Simulation summary

* ordered Si0.5Ge0.5 (Pm, no. 6): DFT (PBE) atomic volume 22.1 A^3/atom
* NaLaSn2O6 (I-42m): SevenNet-l3i5 (machine-learned potential) atomic volume 13.3 A^3/atom
* GaAl2N3 (Cm, no. 8), -1.2% uniaxial strain parallel to [100]: DFT (PBE) calculated electronic band gap 3.20 eV [measured: GaAl2N3 (alloy, P63mc): band gap = 4.87 eV (film, optical transmittance and reflectance)]
* CaFCl (P4/nmm, no. 129), +0.75% biaxial strain parallel to (001): DFT (PBE) atomic volume 17.7 A^3/atom [measured: unstrained CaFCl (P4/nmm): volume = 17.23 Å³/atom (diffraction)]
* Ti3Mn3InSb (Amm2), +0.8% biaxial strain in the (001) plane: DFT (PBEsol) (remark: doubtful) density of states within about 0.2 eV of the Fermi energy 0.842 states/eV per atom, DOS spin polarization near EF -14.65 %, highest spin moment of any atom 2.473 μ_B, E_strain 1.080 meV per atom, ⟨σ∥⟩ (tension positive) 1.661 GPa
* CuFePCl (Pmm2): DFT (PBE) density of states within about 0.4 eV of the Fermi energy 0.388 states/eV per atom, highest spin moment of any atom 2.700 μ_B
* NbMoSSe3 (P3m1), +1% biaxial strain in the (0001) plane, other dimensions held: GFN1-xTB (tight binding) (remark: doubtful: it relaxed to a cell whose proportions differ from the given one's by over 8%) calculated electronic band gap 0.00 eV
* InCuO (Pma2, no. 28): SevenNet-0 (machine-learned potential) softest optical mode frequency at q = 0 (negative if unstable) -43.94 cm-1
* Pb2SnTiO6 (P4mm), at 12 GPa: PET-OMat-S (machine-learned potential) atomic volume 12.5 A^3/atom
* ScGaMgO4 (R3m, no. 160): SevenNet-0 (machine-learned potential) softest optical mode frequency at q = 0 (negative if unstable) 116.0 cm-1
* VCo2Pb (Fm-3m, no. 225): PET-OMat-S (machine-learned potential) softest optical mode frequency at q = 0 (negative if unstable) 154.9 cm-1
* BaSr2O3 (P-3m1, no. 164), -3% strain along [0001], no Poisson relaxation: HSE06@PBE calculated electronic band gap 4.24 eV
* ordered In0.75Ga0.25P (Amm2, no. 38), C2 atomic arrangement: MACE-MPA-0 (machine-learned potential) formation enthalpy -0.26 eV atom⁻¹
* ScInBN3 (P-3m1, no. 164): PET-OMat-S (machine-learned potential) atomic volume 13.1 A^3/atom
* Pb2ZnS2Se (P3m1, no. 156): DFT (PBE) atomic volume 25.3 A^3/atom
* Al3BSb2As2 (Pmm2): MACE-MPA-0 (machine-learned potential) softest optical mode frequency at q = 0 (negative if unstable) 58.28 cm-1